Computed values

ordered In0.5Ga0.5S (P2_1/m) was studied in r²SCANh, where its computed minimum direct band gap equals 2.062 eV.
Within DFT-PBEsol, Ba3SnS4 (Pmm2) (pressure: 6 GPa) is found to have a computed minimum direct band gap of 1.280 eV.
In experiments on RuGe (P213), the band gap is 0.15 eV (B20 cubic, ceramic, electrical resistivity). Within DFT-r2SCAN, B20 RuGe (P2_13) is found to have a computed minimum direct band gap of 0.294 eV.
Within DFT-PBEsol, Ba4As2HBr (R-3m) ((0001) in-plane biaxial strain of +3%) is found to have a computed minimum direct band gap of 1.328 eV.
Within DFT (LDA), KCdSbCl6 (P312) is found to have a computed minimum direct band gap of 3.298 eV.
Within AM05, CdCN2 (I-42d) ((100) in-plane biaxial strain of +1.5%) is found to have a computed minimum direct band gap of 2.857 eV.
Within HSEsol, Al2BP2As (P3m1) (-1.5% biaxial strain in (10-10), no Poisson relaxation) is found to have a computed minimum direct band gap of 2.064 eV.
Within DFT-HSE06, NaAgMgSnS4 (I-4) is found to have a computed minimum direct band gap of 2.315 eV.
Within DFT-HSE06, tetragonal KN3 is found to have a computed minimum direct band gap of 5.513 eV.
Within r²SCAN+rVV10, CsRbLiSb (P21/m) is found to have a computed minimum direct band gap of 1.454 eV.
CdZn2S3 (Cc) (pressure: 4 GPa) was studied in DFT-HSE06, where its computed minimum direct band gap equals 2.967 eV.
Within DFT-HSE06, Ba2LuVO6 (Fm-3m) is found to have a computed minimum direct band gap of 2.939 eV.
Within GLLB-SC, In2PbBr2I2 (C2/m) is found to have a computed minimum direct band gap of 2.846 eV.
Within DFT (LDA), AgAuCuTaTe4 (P222) is found to have a computed minimum direct band gap of 1.475 eV.
Within DFT-HSE06, BaSrB2Se5 (P1) (in the BaSrB2S5 lattice) is found to have a computed minimum direct band gap of 2.709 eV.
ordered Mg0.4Cd0.6S0.4Te0.6 (Imm2) was studied in PBE0-1/3, where its computed minimum direct band gap equals 2.858 eV.